Computed values

| formula | space group | system | observed | method | K0 [GPa] |
|---|---|---|---|---|---|
| SrSn2Te3 | P-3m1 | - | - | DFT-HSE06 | 40 |
| WRu | Pmma | - | - | DFT-PBEsol | 326 |
| Co₁₆FeMn | C2/m | - | - | MACE-MPA-0 (machine-learned potential) | 169 |
| Hg₄CdSeTe₄ | Imm2 | - | - | DFT-PBEsol | 43 |
| ScIn2AlN4 | P4/mmm | - | - | DFT-PBEsol | 201 |
| Mn₃Fe₅ | I4/mmm | - | - | MACE-MPA-0 (machine-learned potential) | 107 |
| SnCdSi₂O₇ | C2 | - | - | MACE-MPA-0 (machine-learned potential) | 146 |
| L12 Al₃Ti | - | - | Al3Ti (I4/mmm): bulk modulus 97 GPa (ultrasonic pulse echo) | MACE-MPA-0 (machine-learned potential) | 115 |
| SnGa₂NiAg₂La₃ | Cm | - | - | MACE-MPA-0 (machine-learned potential) | 59 |
| HgPbSrO₂Cl₂ | Cm | cell parameters taken from BaPbHgO₂Cl₂ | - | MACE-MPA-0 (machine-learned potential) | 20 |
| ZnTe | R-3m | - | ZnTe (zincblende, F-43m): bulk modulus 51 GPa | DFT (LDA) | 33 |
| Ca4Au3Sb | I4/mmm | - | - | DFT-PBEsol | 54 |
| NiTa₅ | P4/mmm | - | - | DFT-r2SCAN | 208 |
| TaCoSi | F-43m | - | - | DFT (LDA) | 231 |
| Ir₂Ca₃Sr₂ | C2/m | - | - | DFT-r2SCAN | 36 |
| Pt2Cu2Zn | R-3m | - | - | DFT-PBEsol | 199 |